Simulation summary

## CaSnCl6 (P312, no. 149)
N12-SX results
calculated min. direct gap: 3.955 eV

## W2MoSe4Te2 (P-6m2, no. 187)
HSEsol results
calculated min. direct gap: 1.259 eV

## MgB2GeO6 (R-3, no. 148), +4.5% shear strain between [1-100] and [0001]
HSE06 results
calculated min. direct gap: 6.776 eV
hole effective mass mh* harmonically averaged over directions: 1.495 m_e
E_strain: 3.998 meV/atom
τ_shear: 3.260 GPa

## Sr2ZrTiO6 (C2/m)
DSH results
calculated min. direct gap: 5.428 eV

## C18H10Br2N2O4 (P21/c), at 1 GPa
HSE06+D3(BJ) results
calculated min. direct gap: 2.297 eV

## K3SeO4F (P-43m, no. 215), on the lattice of K3TeO4F
HSE06 results
calculated min. direct gap: 5.970 eV

## In4Hf2PbO12 (P1, no. 1)
LDA results
calculated min. direct gap: 1.449 eV

## H3Se2 (P1, no. 1), at 4 GPa
B3LYP results
calculated min. direct gap: 3.780 eV

## tetragonal BaTiO3 (P4mm)
HSE06 results
calculated min. direct gap: 3.770 eV
expt.: smallest direct gap 3.13 eV (tetragonal, single crystal, 298 K, from k^2 extrapolation, optical absorption edge)

## MgCd3Zn2S6 (P3m1, no. 156)
DSH results
calculated min. direct gap: 3.044 eV

## 2H-WS2 (P6_3/mmc, no. 194), +2.4% shear strain between [11-20] and [1-100]
rVV10 results
calculated min. direct gap: 1.708 eV
expt.: WS2 (P63/mmc): smallest direct gap 1.97 eV (roughly, as the A exciton's energy, at an unstated temperature, by spectroscopic ellipsometry, on exfoliated multilayer flakes)

## InAl6Sb7 (R3)
LDA results
calculated min. direct gap: 1.265 eV

## Mg3In2P4 (C2/c), at 6 GPa
HSE06 results
calculated min. direct gap: 1.856 eV

## CsRbZn2SbP (P-3m1, no. 164)
HSEsol results
calculated min. direct gap: 0.427 eV

## Ca3V2O8 (C2/m, no. 12), -2.25% uniaxial strain along [010]
DD-r2SCANH results
calculated min. direct gap: 6.301 eV
expt.: unstrained Ca3V2O8 (R3c): band gap 3.55 eV (powder, UV-vis diffuse reflectance)

## PdGeS4 (P2/m, no. 10), on the lattice of PdGeSe4
r2SCAN+D3(BJ) results
calculated min. direct gap: 0.965 eV

## GaAlPAs (Pmm2, no. 25), -2% biaxial strain in the (001) plane
HSE06 results
calculated min. direct gap: 2.212 eV

## Ga3Al2As4Sb (Cm, no. 8)
HSE06 results
calculated min. direct gap: 1.533 eV

## Ca2YSbO6 (Fm-3m, no. 225)
LDA results
calculated min. direct gap: 3.355 eV

## Cu2TiSe2Te (Imm2), +3% biaxial strain in the (001) plane
r2SCANh results
calculated min. direct gap: 1.315 eV

## Pb4H8N2S2 (C2/c, no. 15), on the lattice of Sn4H8N2S2
r2SCAN+rVV10 results
calculated min. direct gap: 1.975 eV

## LaCuSTe (R-3m, no. 166), on the lattice of YCuSTe
HSE06 results
calculated min. direct gap: 1.953 eV

## AgNa2Cl3 (P-3m1, no. 164)
HSE06 results
calculated min. direct gap: 4.391 eV
hole effective mass mh* harmonically averaged over directions: 1.745 m_e
VRH shear modulus G: 11.13 GPa
VRH-averaged elastic modulus E: 29.70 GPa
C11: 45.90 GPa
C12: 21.95 GPa

## CH6F6N3Sb (R-3m, no. 166)
HSE06+D3 results
calculated min. direct gap: 4.716 eV